Computed values

formula, symmetry, system, method, mean atomic volume [Å³/atom], lab value
Ag₂O₃, Fdd2, nonmagnetic calculation, HSE06, 12.7, Ag2O3 (Fdd2): volume 12.36 Å³/atom (diffraction)
Hg₉Se, P1̄, -, r²SCAN+rVV10, 25.3, -
As₃Sc₄Se, I4/mmm, -, r2SCAN, 20.4, -
ordered Zr₀.₅Ti₀.₅Ni, Amm2, -, r2SCAN, 15.1, -
AgBr₃GeH₃P, Pc, -, HSE06, 26.2, -
Li11AgF12, Pmmm, -, r2SCAN, 8.8, -
B₂Nb₂Sn, Pmmn, -, r2SCAN, 14.3, -
In₂Se₅, P2₁2₁2₁, -, r²SCAN+D4, 29.0, -
Ni₃V, P6₃/mmc, -, r2SCAN, 10.9, Ni3V (I4/mmm): volume 11.31 Å³/atom (diffraction)
Li₂MgSiTe₄, I4̄, -, HSE06+D3, 28.5, -
As₃₃Ga₃₈, P31m, -, r²SCAN+rVV10, 22.4, -
Cd₃₁CmAsTe₂₄S₇, Cm, -, r²SCAN+rVV10, 32.3, -
BaO₃Pt, P6₃cm, -, r2SCAN, 15.5, -
EuAu2In4, Pnma, -, r2SCAN, 23.4, "volume 23.12 Å³/atom (293 K, diffraction)"
BeTe₂Zn, Pna2₁, -, r2SCAN, 25.4, -
FeO₁₆Sn₂Ti₅, C2/m, -, r²SCAN+U, 10.8, -
BaHf15O31, P1, -, r2SCAN, 12.0, -
AgAuO2, P21/c, -, r2SCAN, 14.4, -
Al₁₇V₅, I4/mmm, -, r2SCAN, 14.9, -
Br₁₄Cl₁₈Ge₇Sc₆, P1, -, r²SCAN+rVV10, 29.1, -
AlGa₂Pt₂, P3̄m1, -, r²SCAN+rVV10, 16.0, -
CMg₂Ni₆, Fm3̄m, -, r2SCAN, 11.0, -
MnNbSi, P6̄2m, -, HSE06, 15.0, volume 14.07 Å³/atom (diffraction)
Al₂₄OsRe₂₃Si₂₄, Amm2, -, r2SCAN, 13.5, -